According to rVV10, Ge2MnSe4 in R-3m has a B$_{0}$ of 31 GPa.
At the HSE06 level, chalcopyrite CuInSe$_{2}$ shows an enthalpy of formation of -0.6 eV atom⁻¹. When it is measured, the formation enthalpy is -200 kJ/mol, or -0.52 eV/atom.
According to PBEsol, LiBaIrH6 in F-43m has an average electronic part of the relative permittivity of 4.062, a directionally averaged long-wavelength refractive index of 2.015, a birefringence Δn (n$_{e}$ − n$_{o}$) of 0.000 and a lowest optical phonon frequency at Γ (imaginary shown as negative) of 33.37 cm^-1.
At the HSE06 level, ordered CaCuSi$_{0.5}$Ge$_{0.5}$ in P-6m2, No. 187 (remark: doubtful: it relaxed to a cell whose proportions differ from the given one's by over 8%) shows a computed bandgap of 0.0 eV.
At the TM level, Ti2Te in P63/mmc shows a cell volume per atom of 20 Å³ per atom.
According to PBEsol, SrMgSF2 in P4mm has a conduction-band effective mass of 0.40 mₑ.
According to r2SCAN-L, beta-BeO (ε_[001] = +0.5%, uniaxial) has an E$_{strained}$ − E$_{unstrained}$ of 0.161 meV/atom and an axial stress under uniaxial loading (tensile positive) of 2.073 GPa.
According to MS1, ordered AlP$_{0.5}$Sb$_{0.5}$ in R3m, No. 160 (-1.5% (10-10) biaxial strain) has a cell volume per atom of 24 Å³ per atom.
At the r2SCAN level, SrMgAg$_{5}$ in I-4m2, No. 119 (ε_[001] = -1.5%, uniaxial) shows a lattice parameter along the a axis of 7.293 angstrom, a unit cell dimension c of 5.404 angstrom, a D$_{calc}$ of 7.525 g cm⁻³, a mean nearest-neighbour distance of 2.838 angstrom, a shortest Sr nearest-neighbour distance of 3.159 angstrom and a distance from Sr to its farthest first-shell neighbor of 3.360 angstrom.
According to rVV10, VSnS$_{2}$Se$_{2}$ in P-3m1, No. 164 (+2% (0001) biaxial strain) has a D(E) averaged from about 0.2 eV below to about 0.2 eV above E$_{F}$ of 0.418 states/eV per atom, a spin polarization near the Fermi level of 78.10 %, a maximum local spin moment of 1.286 Bohr magnetons, an E$_{strained}$ − E$_{unstrained}$ of 6.650 meV/atom and an average in-plane stress (tensile positive) of 2.165 GPa.
At the PET-OMat-S (machine-learned potential) level, BaAgI$_{2}$Br in C2, No. 5 shows a G$_{Hill}$ of 4.57 GPa, a Young's modulus (Voigt–Reuss–Hill average) of 12.48 GPa, a max. Γ phonon freq. (computed cell) of 128.5 cm^-1, a ΔE$_{mix}$ vs. C2/m BaAgI$_{3}$ and C2/m BaAgBr$_{3}$ of 9.604 meV/atom, a polycrystalline Poisson's ratio ν (Hill average) of 0.365 and a polycrystalline longitudinal sound velocity of 2.128 km s⁻¹.
At the PBEsol level, Cu$_{2}$PtIn in I4/mmm, No. 139 (with the lattice vectors of Rh$_{2}$PtIn) (remark: doubtful) shows a Drude plasma frequency for light polarized along c of 7.699 eV.
At the GFN1-xTB (tight binding) level, B$_{4}$P$_{3}$Sb in P3m1, No. 156 (remark: without LO-TO splitting) shows a top zone-centre optical mode of 782 cm^-1.
At the Stillinger-Weber (force field) level, Cd$_{2}$ZnTe$_{3}$ in P3m1, No. 156 (+0.5% (0001) biaxial strain) shows an E$_{strained}$ − E$_{unstrained}$ of 0.432 meV/atom and an average in-plane stress (tensile positive) of 0.441 GPa.
According to PET-OMAD-S (machine-learned potential), Cu3Sn in P63/mmc (+2% biaxial strain in the (0001) plane, other dimensions held) has a lowest optical phonon frequency at Γ (imaginary shown as negative) of 44.03 cm^-1.
At the HSE06 level, CaCdAg$_{4}$S$_{4}$ in C2/m, No. 12 shows a ⟨d$_{NN}$⟩ (Cd site, 6-fold coordination) of 2.811 angstrom.
At the r2SCAN level, ZrZnSn$_{2}$ in P4/mmm, No. 123 (remark: without LO-TO splitting) shows a top zone-centre optical mode of 181 cm^-1.
According to rev-vdW-DF2, PtTeBr$_{2}$ in P2$_{1}$/m, No. 11 has a conduction-band effective mass of 0.42 mₑ.
According to HSE03, ScCo$_{3}$B$_{2}$ in P6/mmm, No. 191 (remark: doubtful: it relaxed to a cell whose proportions differ from the given one's by over 8%) has a computed bandgap of 0.0 eV.
According to M11, IrAsTe in P2$_{1}$3, No. 198 has a computed direct gap E$_{g}$,dir of 6.323 eV.
At the r2SCAN level, BaMg$_{2}$Cu$_{2}$ in I4/mmm, No. 139 (ε_[001] = -1.5%, uniaxial) shows a cell volume per atom of 24 Å³ per atom.
According to PBEsol, Sc$_{2}$AlSi$_{2}$ in Immm, No. 71 has a computed bandgap of 0.0 eV.
According to r2SCAN, MgRhCuIn in Pmmm has an enthalpy of formation of -0.3 eV atom⁻¹.
According to LDA, Pd$_{2}$InF$_{8}$ in C2/m, No. 12 has a D(E) averaged from about 0.4 eV below to about 0.4 eV above E$_{F}$ of 0.241 states/eV per atom.
According to PET-OMat-S (machine-learned potential), Sc$_{2}$TiZnN in P4/mmm, No. 123 has a stiffness matrix element C44 of 80.55 GPa, a polycrystalline Poisson's ratio ν (Hill average) of 0.212, a polycrystalline longitudinal sound velocity of 7.131 km s⁻¹, a transverse sound velocity v$_{t}$ of the polycrystalline aggregate of 4.312 km s⁻¹ and a Debye temperature from elastic constants of 563.7 K.
According to PBEsol+DMFT, MnFe$_{5}$P in P4/mmm, No. 123 has a largest persistent d-electron local moment in the paramagnet of 0.828 Bohr magnetons, a largest instantaneous d-electron local moment of 2.193 Bohr magnetons and a quasiparticle mass renormalisation of 1.986.
At the revTPSS level, PdAgZn$_{2}$ in Fm-3m, No. 225 shows a cell volume per atom of 14 Å³ per atom.
At the HSE06+D3(BJ) level, Au$_{2}$P$_{2}$Se$_{3}$O in Cm, No. 8 shows a Debye temperature from elastic constants of 183.6 K.
At the Vashishta (force field) level, zincblende InP in F-43m, No. 216 shows a cell volume per atom of 25 Å³ per atom. Experiment gives it a volume of 25.27 Å³/atom (diffraction).
According to PBEsol, SrCa$_{2}$Te$_{3}$ in P-3m1, No. 164 has a reciprocal of the direction-averaged inverse hole effective mass of 0.309 mₑ, a G$_{Hill}$ of 23.94 GPa, a Young's modulus (Voigt–Reuss–Hill average) of 59.57 GPa, a stiffness matrix element C11 of 68.64 GPa and a stiffness matrix element C12 of 20.24 GPa.
At the PET-OMAD-S (machine-learned potential) level, PdCuAl$_{2}$ in Fm-3m, No. 225 shows an enthalpy of formation of -0.5 eV atom⁻¹.
At the HSE12 level, ordered Cd$_{2}$Sn$_{0.5}$Ge$_{0.5}$O$_{4}$ in C2/m, No. 12 (biaxially strained by +1.5% in the (010) plane, cell otherwise fixed) shows a computed bandgap of 2.3 eV.